Calculated properties

brownmillerite-type Sr2Co2O5 (space group Ima2, #46)
functional: BEEF-vdW
net spin moment: 0.10 μB/atom

EuWO4 (space group I41/a, #88)
functional: r2SCAN+rVV10
net spin moment: 1.17 μB/atom

1T-FeI2
functional: r2SCANh
atomic volume: 33.8 A^3/atom

ZnTa2O6 (space group P42/mnm, #136)
functional: B3LYP
cell parameter a: 4.783 Å
unit cell dimension c: 9.266 Å

NiCO3 (space group R-3c)
functional: RPBE
cell parameter a: 4.688 Å
unit cell dimension c: 15.249 Å
observed: a = 4.598, c = 14.723 Å (calcite type, 299 K, X-ray diffraction)

Cd2SiO4 (space group Fddd, #70)
functional: PBEsol, at 300 K with vibrations, on the crystal relaxed again in that
atomic volume: 12.6 A^3/atom

Li2GeO3 (space group Cmc21)
functional: GGA-PBEsol
polycrystalline shear modulus G: 41.2 GPa
isotropic modulus of elasticity E: 104 GPa
ν_iso: 0.259
elastic modulus C11: 128 GPa
elastic modulus C12: 45.6 GPa
elastic modulus C13: 47.6 GPa

β-NaFeO2
functional: vdW-DF3-opt2
cell parameter a: 5.666 Å
unit-cell edge length b: 7.003 Å
unit cell dimension c: 5.399 Å
observed: a = 5.672, b = 7.136, c = 5.377 Å (diffraction, on the paper's own axes)

L12 TaRh3 (space group Pm-3m)
functional: PBE+D3
formation enthalpy: -0.63 eV atom⁻¹

Li2In2GeSe6 (space group Cc, #9), cell and ions relaxed in r2SCAN+rVV10
functional: HSE
calculated smallest valence-to-conduction band separation at the same k-point: 2.16 eV
observed: band gap = 2.3 eV

Cs2HgSe2 (space group Pbam, #55)
functional: r2SCANh
calculated smallest valence-to-conduction band separation at the same k-point: 2.88 eV
observed: optical gap = 3.0 eV (at an unstated temperature, by diffuse reflectance, on a powder)

eitelite Na2Mg(CO3)2
functional: r2SCAN+D4
cell parameter a: 4.924 Å
unit cell dimension c: 16.195 Å
observed: a = 4.942, c = 16.406 Å (diffraction)

FeTe2O5Br (space group P21/c, #14)
functional: GGA-PBEsol
formation enthalpy: -1.00 eV atom⁻¹

calciotantite (CaTa4O11)
functional: GGA-PBE
static relative permittivity: 45.4
observed: static permittivity = 52.3 (along c, LCR meter)

LuNi2B2C (space group I4/mmm, #139)
functional: BEEF-vdW
cell parameter a: 3.485 Å
unit cell dimension c: 10.584 Å
observed: a = 3.462 Å (298 K)

cubic Laves phase GdIr2
functional: vdW-DF-cx
local spin moment on Gd: 6.97 μ_B

K2ZnSn2Se6 (space group P4/ncc, #130)
functional: revPBE
remark: it relaxed far from the starting structure
formation enthalpy: -0.72 eV atom⁻¹

hcp Dy (space group P63/mmc, #194)
functional: LDA
remark: 4f moments left out
net spin moment: 0.00 μB/atom
observed: saturation moment per atom = 10.2 μB (extrapolated to 0 K)

TiBr4 (space group Pa-3)
functional: rev-vdW-DF2
cell parameter a: 11.137 Å
observed: a = 11.272 Å (cubic)

CaWO4 (space group I41/a, #88)
functional: PBE+D3
polycrystalline shear modulus G: 35.2 GPa
isotropic modulus of elasticity E: 91.9 GPa
ν_iso: 0.305
elastic modulus C11: 142 GPa
elastic modulus C12: 61.0 GPa
elastic modulus C13: 45.8 GPa
observed: shear modulus = 37.23 GPa (tetragonal, 293 K, Hill average of measured adiabatic single-crystal elastic constants), Young's modulus = 96 GPa, Poisson's ratio = 0.29, C11 = 141 GPa (scheelite, single crystal, 298 K), C12 = 55.4 GPa (single crystal, 293 K), C13 = 58.9 GPa (4.2 K, ultrasound velocities)

YbAs (space group Fm-3m, #225)
functional: revPBE+D3
local spin moment on Yb: 0.00 μ_B
observed: ordered moment = 0.82 μB (for Yb)

WB4 (space group P63/mmc, #194)
functional: RPBE
formation enthalpy: -0.23 eV atom⁻¹

ZnAl2O4 spinel (space group Fd-3m, #227)
functional: PBE0
calculated VBM–CBM gap: 6.72 eV

spinel HgCr2Se4
functional: r²SCAN
local spin moment on Cr: 2.94 μ_B
observed: ordered moment = 3 μB (for Cr, 2 K, saturation magnetization per Cr ion)